Computed values

Ga2SeTe2 (Cc), -0.5% biaxial strain in the (010) plane | GGA-PBEsol | computed band gap: 0.92 eV [experiment: unstrained Ga2SeTe2 (defect zincblende with ordered vacancy planes, F-43m): band gap = 1.22 eV (optical transmission and reflectance)]